Computed values

Sb2TeSe2 (R3m) was studied in rev-vdW-DF2, where its calculated band gap equals 0.30 eV.
Within HSE06 hybrid DFT, CuBe2BS4 (I-42m) is found to have a calculated band gap of 3.37 eV.
Li2TeI6 (R-3) was studied in r2SCAN+rVV10, where its calculated band gap equals 2.17 eV.
Within HSE06 hybrid DFT, tantalum dioxide fluoride (P-4m2) is found to have a calculated band gap of 3.65 eV. Experimentally, TaO2F (Pm-3m) has an optical gap of 4.1 eV (powder, diffuse reflectance).
Within HSE06+D3, ScHTeS (Cmc21) is found to have a calculated band gap of 0.79 eV.
Within DD-RSH-CAM with spin-orbit coupling, rhombohedral perovskite lanthanum gallium oxide is found to have a calculated band gap of 6.52 eV. In experiments on LaGaO3 (Pnma), the band gap is 4.4 eV.
Y2GeTe7 (Cmmm) was studied in r2SCAN+D4, where its calculated band gap equals 0.00 eV.
Zr2Ni2Sn (P4/mbm) was studied in r2SCAN meta-GGA, where its calculated band gap equals 0.00 eV.
bismuth(I) chloride (C2/m) was studied in PBE+D3, where its calculated band gap equals 0.26 eV.
SrSn2Se4 (Ama2) was studied in HSE06 hybrid DFT, where its calculated band gap equals 1.44 eV.
Within an optimally tuned hybrid with spin-orbit coupling, TlBiMo2O8 (Pccm) is found to have a calculated band gap of 3.44 eV.
Zn3SbBr3 (Pm) was studied in DD-RSH-CAM with spin-orbit coupling, where its calculated band gap equals 2.21 eV.
bismuth sulphide (P-3m1) was studied in HSE06 hybrid DFT, where its calculated band gap equals 1.35 eV. In experiments on Bi2S3 (orthorhombic, Pnma), the band gap is 1.3 eV.
SrPb4Er4Se11 (C2/m) was studied in DFT (PBEsol) (remark: 4f levels left out), where its calculated band gap equals 1.33 eV.
BaGaO(BO3) (P-6) was studied in r2SCAN meta-GGA, where its calculated band gap equals 3.86 eV.
Sr2NbO3N (Cc) was studied in HSE06 hybrid DFT, where its calculated band gap equals 3.01 eV.